First-principles data

Crystal & Symmetry & System & Functional & Remark & Result & expt. \\
\hline
6H-carborundum & - & biaxial ε∥ = +0.5%, (10-10) plane & PET-MAD-S 1.6 (machine-learned potential) & - & ΔE vs. the undeformed cell 0.807 meV per atom; average in-plane stress (tensile positive) 2.484 GPa & - \\
orthorhombic Ti3InN & Cmmm, No. 65 & - & HSEsol+SOC & - & near-Fermi-level density of states (DOS, window half-width ≈ 0.2 eV) 0.540 states/eV per atom & - \\
α-Sn & Fd-3m & +4.5% biaxial strain in the (001) plane, other dimensions held & PBEsol & - & near-Fermi-level density of states (DOS, window half-width ≈ 0.2 eV) 0.125 states/eV per atom; ΔE vs. the undeformed cell 35.84 meV per atom; average in-plane stress (tensile positive) 3.319 GPa & - \\
Cd3Zn2SeTe4 & R3m & - & Stillinger-Weber (force field) & - & bulk modulus 49 GPa & - \\
RuMn & R-3m & on the lattice of NiMn & r²SCAN & - & near-Fermi-level density of states (DOS, window half-width ≈ 0.2 eV) 1.481 states/eV per atom; average vF 3.377 10⁵ m/s & - \\
rhombohedral GeBi2Se4 & R3m, No. 160 & - & HSE06 & doubtful: it includes the strain energy of another functional's geometry & formation energy per atom -0.29 eV per atom & - \\
rhombohedral LiGeP & R3m, No. 160 & - & PBEsol & - & average volume per atom 18.4 Å3/atom & - \\
tetragonal ordered Zr0.25Ti0.75Ag & P4mm, No. 99 & - & PET-MAD-S 1.6 (machine-learned potential) & - & Voigt–Reuss–Hill shear modulus 46.71 GPa; Young's modulus E in the Hill approximation 123.9 GPa; elastic constant C11 210.5 GPa; elastic constant C12 60.44 GPa; elastic constant C13 101.4 GPa; elastic constant C33 132.8 GPa & - \\
orthorhombic ordered Si0.75Ge0.25O2 & Pmmm, No. 47 & - & BEEF-vdW & - & formation energy per atom -2.34 eV per atom & - \\
K2MgZnSTe2 & Cm & - & PBEsol & - & harmonic average of the effective mass of holes over crystal directions 0.494 m0; Voigt–Reuss–Hill shear modulus 10.96 GPa; Young's modulus E in the Hill approximation 28.12 GPa; Poisson's ratio (Voigt–Reuss–Hill average) 0.283; polycrystalline P-wave velocity 3.175 km/s & - \\
trigonal Pd3TeSe5 & P3m1, No. 156 & - & r2SCAN+D3(BJ) & without LO-TO splitting & maximum zone-center phonon frequency (no LO-TO splitting) 225 cm^-1 & - \\
orthorhombic AgAuCuNbTe4 & P222, No. 16 & - & PBEsol & - & harmonic average of the effective mass of holes over crystal directions 0.373 m0; Voigt–Reuss–Hill shear modulus 17.04 GPa; Young's modulus E in the Hill approximation 42.95 GPa; Poisson's ratio (Voigt–Reuss–Hill average) 0.260; polycrystalline P-wave velocity 2.724 km/s & - \\
tetragonal ordered Sc0.5Al0.5N & P4/mmm, No. 123 & at 6 GPa & HSE06 & - & calculated minimum direct band gap 1.766 eV & - \\
NaAuTe & P63mc & - & PBEsol & without LO-TO splitting & maximum zone-center phonon frequency (no LO-TO splitting) 146 cm^-1 & - \\
rhombohedral HfS2 (hafnium(IV) sulfide) & R-3m, No. 166 & - & vdW-DF-cx & without LO-TO splitting & maximum zone-center phonon frequency (no LO-TO splitting) 329 cm^-1 & HfS2 (1T, P-3m1): highest zone-centre phonon = 340.2 cm⁻¹ (300 K, Raman scattering) \\
WIrCu & P4/nmm & - & LDA & - & near-Fermi-level density of states (DOS, window half-width ≈ 0.2 eV) 0.655 states/eV per atom & - \\
monoclinic RbKAuP & P21/m, No. 11 & - & AK13 & - & effective mass of electrons 0.49 m0 & - \\
AuAg2In & I-4m2 & - & r²SCAN & - & average volume per atom 18.3 Å3/atom & - \\
tetragonal ordered Mg0.5Cd0.5Se & P-4m2, No. 115 & - & PET-OMAD-S (machine-learned potential) & - & isotropic aggregate VS 1.710 km/s; Debye characteristic temperature from elastic data 191.2 K & - \\
CaPtGe & Imm2 & - & optPBE-vdW & doubtful: it includes the strain energy of another functional's geometry & formation energy per atom -0.93 eV per atom & - \\
rhombohedral ordered Ga0.25Al0.75N & R3m, No. 160 & - & PET-OMAD-S (machine-learned potential) & - & κl,avg (300 K) 122.7 W/m·K; lattice thermal conductivity perpendicular to the c axis at room temperature 157.0 W/m·K; orientation-averaged phonon thermal conductivity at room temperature for isotopically pure material 127.7 W/m·K & - \\
Pd4SiGe & Imma & - & PBEsol & - & polycrystalline P-wave velocity 4.985 km/s; isotropic aggregate VS 2.219 km/s; Debye characteristic temperature from elastic data 304.1 K & - \\
tetragonal AgVGe & P4/nmm, No. 129 & - & optPBE-vdW & - & formation energy per atom 0.11 eV per atom & - \\
YBC & P-6m2 & - & BEEF-vdW & - & average volume per atom 10.7 Å3/atom & - \\